Simulation summary

| crystal | space group | case | functional | remark | result | measured |
|---|---|---|---|---|---|---|
| SnMgK<sub>2</sub>S<sub>4</sub> | I-42m, No. 121 | - | r2SCAN+D3(BJ)-ATM | - | hole mass (harmonic mean over directions) 1.040 m_e | - |
| Sc-La-Cu compound Sc2LaCu | P4mm | - | PET-OMat-S (machine-learned potential) | without LO-TO splitting | top optical phonon 192 cm-1 | - |
| Co<sub>3</sub>Si | P6<sub>3</sub>/mmc, No. 194 | +1% biaxial strain parallel to (10-10) | DFT-r2SCAN | - | lowest optical phonon at the zone centre (negative if imaginary) 45.89 cm⁻¹ | - |
| eta-Sn<sub>4</sub>Au | Ccce, No. 68 | - | r2SCAN+SOC | - | volume 25.4 Å³/atom | Sn4Au (Aea2): volume = 24.84 Å³/atom (diffraction) |
| Zn2SSe | I-42d | +1% biaxial strain in the (110) plane, other dimensions held | DFT-PBEsol | without LO-TO splitting | top optical phonon 304 cm-1 | - |
| PdKNaC<sub>2</sub> | P3m1, No. 156 | - | sX-LDA | without LO-TO splitting | top optical phonon 1997 cm-1 | - |
| BiYO<sub>2</sub>S | P3m1, No. 156 | - | DFT-PBEsol | - | lowest optical phonon at the zone centre (negative if imaginary) 95.47 cm⁻¹; mean electronic relative permittivity 7.421; mean lattice thermal conductivity at 300 K 5.670 W/(m K); lattice thermal conductivity across the c axis at 300 K 6.142 W/(m K); lattice thermal conductivity along the c axis at 300 K 4.726 W/(m K); mean lattice thermal conductivity at 300 K with a single isotope of each element 5.677 W/(m K) | - |
| LuCuSi | P63/mmc | - | BEEF-vdW | - | volume 17.7 Å³/atom | volume = 17.33 Å³/atom (diffraction) |